CoCuAl in #107 by PBEsol => mean atomic volume 12 Å^3/atom
YC2 in #191 by PBEsol => compression modulus 215 GPa
Hf3ZrCN3 in #6, +2.4% [100] uniaxial strain by PBEsol => calculated electronic band gap 0.0 eV
Ba2TiSnO6 in #225 by PBEsol => compression modulus 164 GPa
WC-type NbN, -1% [0001] uniaxial strain by PBE => mean atomic volume 11 Å^3/atom; vs experimental value: unstrained NbN (P-6m2): volume = 10.44 Å³/atom (diffraction)
HfTi3O8 in Cm by GW (G₀W₀@PBE) => calculated electronic band gap 4.6 eV
Al3P2As in #156 by GFN1-xTB (tight binding) => isotropic shear modulus μ (Hill approximation) 34.43 GPa, VRH-averaged elastic modulus E 88.65 GPa, C11 123.4 GPa, C12 46.53 GPa, C13 38.42 GPa, C33 131.4 GPa
Ag2Se in #14 by PBEsol => mean atomic volume 20 Å^3/atom; vs experimental value: Ag2Se (P212121): volume = 19.86 Å³/atom (290 K, diffraction)
ordered Ba0.5Sr0.5TiO3 in #225 by PBEsol (remark: doubtful: the cells may differ in a second way, such as a distortion that only some of them made, so their differences needn't come from the stated change) => mean atomic volume 12 Å^3/atom
Fe13Co3 in #123, (001) in-plane biaxial strain of +3%, no out-of-plane cell relaxation by PBE => net magnetic moment μ 2.4 μ_B/atom
SrRuO3 in #74, +3% isotropic strain within the (001) plane by PBEsol => longest Sr–X distance (X = first-shell neighbor) 2.582 angstrom, out-of-plane strain normal to (001) -2.647 %
ordered Ta0.25Nb0.75C in #12 by PET-OMat-S (machine-learned potential) => lowest ω_opt(Γ) (< 0 if imaginary) 89.42 1/cm
ordered Mo0.75W0.25S2 in #25 by GFN1-xTB (tight binding) (remark: doubtful: it relaxed to a cell whose proportions differ from the given one's by over 8%) => mean atomic volume 18 Å^3/atom
SnPbSi2O8 in Pmmm by PBE (remark: doubtful: the gap is so narrow that the bands may be crossed or inverted) => calculated electronic band gap 0.1 eV
MgZn5O6 in #164, -1% [11-20] uniaxial strain by PBE => cell length a 3.060 angstrom, c-axis lattice parameter 15.00 angstrom, density 6.150 g/cm^3, average nearest-neighbor distance 2.147 angstrom, minimum first-shell distance around O 2.119 angstrom, longest O–X distance (X = first-shell neighbor) 2.197 angstrom
ordered HgS0.5Se0.5 in #156, -1.2% isotropic strain within the (0001) plane by PBE => cell length a 4.276 angstrom, c-axis lattice parameter 21.46 angstrom, density 7.511 g/cm^3, average nearest-neighbor distance 2.619 angstrom, minimum first-shell distance around Hg 2.577 angstrom, longest Hg–X distance (X = first-shell neighbor) 2.706 angstrom
NaZnSb in #129 by r2SCAN => mean atomic volume 24 Å^3/atom; vs experimental value: volume = 24.61 Å³/atom (diffraction)
InAl2P3 in #119 by GFN1-xTB (tight binding) => compression modulus 70 GPa
PtNiGeSi in #31 by PBEsol => mean atomic volume 14 Å^3/atom
PtNiGe2 in #26 by PBE => longest Ge–X distance (X = first-shell neighbor) 2.959 angstrom
Pb3SnTi2O9 in #25 by SevenNet-l3i5 (machine-learned potential) => compression modulus 61 GPa
LiReO4 in #227 by SevenNet-l3i5 (machine-learned potential) (remark: without LO-TO splitting) => top zone-centre optical mode 979 1/cm
InGaN2 in P3m1 by GFN1-xTB (tight binding) (remark: without LO-TO splitting) => top zone-centre optical mode 466 1/cm
Sb4S3SeTe2, sheet, -2.4% uniaxial strain in its plane, at right angles to a shortest lattice vector by PBE+D3(BJ) (remark: doubtful) => electron affinity (EA) 4.4 eV
SnBiSbTe4, 2D sheet, in-plane uniaxial ε = +3%, ⊥ shortest lattice translation, other dimensions kept constant by LDA => harmonic mean of the directional hole effective masses 0.397 mₑ
HfVTe4, 2D sheet by PBE => electron work function 4.7 eV
BaMoS4 in #88 by r2SCAN => calculated electronic band gap 1.3 eV
Ca2MgH4P2O10 in P-1, +1% biaxial strain in the (001) plane by PBEsol => cell length a 5.496 angstrom, unit-cell edge length b 5.761 angstrom, c-axis lattice parameter 6.758 angstrom, density 2.942 g/cm^3, average nearest-neighbor distance 1.489 angstrom, minimum first-shell distance around Ca 2.375 angstrom; vs experimental value: Ca2MgH4P2O10 (P-1): a = 5.734, b = 6.78, c = 5.441 Å (single crystal, single-crystal diffractometry, on the paper's own axes); unstrained Ca2MgH4P2O10 (collinsite, P-1): density = 2.955 g/cm³ (single crystal, calculated from X-ray cell)
ordered Sn0.5Ge0.5S in #11 by PBE+SOC (remark: doubtful) => m_e* 0.22 mₑ
Sb2SeTe2, 2D sheet, uniaxially strained by +1.5% along a shortest lattice vector by WC (remark: doubtful) => electron affinity (EA) 4.4 eV
CoF2 in #136 by r2SCAN0 => calculated electronic band gap 6.5 eV
CdSc2S4 in Fd-3m by PBEsol (remark: doubtful) => mean clamped-ion dielectric constant 7.668, zero-frequency electronic refractive index (directional average) 2.769